At the r²SCAN level, Ru2Ta in Pnma, No. 62 shows a volume of 15.0 Å3/atom.
According to r2SCAN+rVV10, ordered GeSe0.5S0.5 in P2_1, No. 4 has a volume of 25.2 Å3/atom.
At the r2SCAN+rVV10 level, MgSb2 in I4122 shows a volume of 30.7 Å3/atom.
According to r2SCAN+rVV10, K2Ag2Au in Immm has a volume of 27.3 Å3/atom.
According to HSE06+D3, ordered Ga0.5Al0.5Te in R3m, No. 160 has a volume of 28.9 Å3/atom.
At the r2SCAN+rVV10 level, NbTaSiTe4 in P2_1/c, No. 14 shows a volume of 26.0 Å3/atom.
According to r2SCAN+rVV10, As2S3 in P21 has a volume of 25.0 Å3/atom. Measurements on As2S3 (P21/c) find a volume of 23.38 Å³/atom (diffraction).
At the HSE06 level, ordered TlAs0.5P0.5 in I-42d, No. 122 shows a volume of 28.9 Å3/atom.
According to r2SCAN+rVV10, AlGaAgNaO4 in P2/m, No. 10 has a volume of 10.6 Å3/atom.
According to HSE06+D3, PbBi2Te4 in R-3m has a volume of 32.5 Å3/atom.
According to r2SCAN+U, Hg3CuO4 in P2_1/c, No. 14 has a volume of 14.6 Å3/atom.
At the r²SCAN level, TiMnFeBe in F-43m shows a volume of 11.6 Å3/atom.